| Crystal | Space group | Case | Functional | Remark | Result | measured |
|---|---|---|---|---|---|---|
| Ti₃Ru | Immm | +2% equibiaxial strain in (001) | DFT (PBEsol) | - | lowest zone-center optical phonon frequency (negative if imaginary) 167.5 cm^-1 | - |
| AlHfNbO₆ | P3̄1c | - | DD-RSH-CAM | - | calculated minimum direct band gap 5.347 eV | - |
| Cu₄TiTe₄ | I4̄2m | - | PET-OMat-S (machine-learned potential) | - | bulk modulus B0 52 GPa | - |
| Ga₃PNSb | Cm | - | mBEEF | - | DOS within ~0.4 eV of EF 0.136 states/eV per atom | - |
| Sc₉Hf₂Zr | Immm | - | MACE-MPA-0 (machine-learned potential) | - | polycrystalline transverse sound velocity 2.693 km s⁻¹; θD^el 309.8 K | - |
| body-centered cubic tungsten | - | - | DFT (PBEsol) | - | DOS within ~0.2 eV of EF 0.464 states/eV per atom; ⟨vF⟩ 8.192 10⁵ m/s; direction-averaged Drude plasma frequency 7.818 eV; mean ρ0 × λ over crystal directions 7.896 10⁻¹⁶ Ω m² | plasma energy 6.4 eV; W (Im-3m): product of resistivity and mean free path 10.1 10⁻¹⁶ Ω m² (film, by Fuchs' model, Fuchs-Sondheimer fit of resistivity against thickness) |
| RhPdZn₂ | P4/mmm | - | DFT (PBEsol) | - | formation energy per atom -0.52 eV per atom | - |
| Pd4GeSi | P4mm | - | DFT (PBEsol) | - | bulk resistivity × MFP, basal plane 29.34 10⁻¹⁶ Ω m²; ρ0λ along c 40.93 10⁻¹⁶ Ω m²; VRH Poisson's ratio 0.371; longitudinal wave speed cL in a polycrystal 4.998 km s⁻¹; polycrystalline transverse sound velocity 2.262 km s⁻¹; θD^el 309.7 K | - |
| MoTeS4 | P2/m | - | MN15-L | - | calculated band gap 0.00 eV | - |
| ReSSe | P3̄m1 | - | rVV10 | - | lowest zone-center optical phonon frequency (negative if imaginary) 15.64 cm^-1 | - |
| RbLi2P | R-3m | - | PET-MAD-S 1.6 (machine-learned potential) | - | Voigt–Reuss–Hill shear modulus 15.48 GPa; aggregate Young's modulus Y (VRH) 37.87 GPa; elastic constant C11 77.26 GPa; elastic constant C12 12.33 GPa; elastic constant C13 0.98 GPa; elastic constant C33 38.13 GPa | - |
| ZrAlGa₂ | P4/mmm | - | DFT (PBEsol) | without LO-TO splitting | top zone-centre optical mode 294 cm^-1 | - |
| LaYBi2O4Se2 | Amm2 | - | MACE-MPA-0 (machine-learned potential) | - | formation energy per atom -2.13 eV per atom | - |
| VPt₂S₆ | C2/m | - | PBEsol+DMFT | - | highest long-lived on-site d-electron moment in the paramagnetic (PM) phase 1.087 μ_B; largest unscreened (instantaneous) d-shell local moment 1.923 μ_B; effective mass enhancement 1.977 | - |
| SrZnGa₂O₅ | C2 | - | SevenNet-0+D3(BJ) (machine-learned potential) | - | lowest zone-center optical phonon frequency (negative if imaginary) 44.55 cm^-1 | - |
| Sc2IrAg | P4/mmm | - | OFR2 | - | formation energy per atom -0.69 eV per atom | - |
| LiTlO | R3̄m | - | rev-vdW-DF2 | - | formation energy per atom -1.33 eV per atom | - |
| SnGeSi₆ | P4̄2m | +1.2% equibiaxial strain in (001) | PET-OMAD-S (machine-learned potential) | - | mean atomic volume 22.1 Å3/atom | - |
| BeCdGeS2O2 | C2 | - | AFQMC | - | E_coh 4.256 eV per atom | - |
| Mg₃Sc₂Fe | P4/mmm | - | DFT (PBEsol) | - | formation energy per atom -0.11 eV per atom | - |
| CuNiGe₃O₈ | Cm | -2.25% equibiaxial strain in (100) | PBEsol+U | - | maximum site-projected spin moment 1.774 μ_B | - |
| Cd2Pb2SSe3 | P3m1 | - | DFT-LDA | - | mean clamped-ion dielectric constant 8.543; isotropically averaged refractive index n(λ → ∞) 2.923 | - |
| Sr₂Mo₄SiGe₃C₂ | I4mm | - | MACE-MPA-0 (machine-learned potential) | - | formation energy per atom -0.26 eV per atom | - |
| In₆PN₄Sb | P3m1 | - | r2SCAN meta-GGA | - | mean atomic volume 20.0 Å3/atom | - |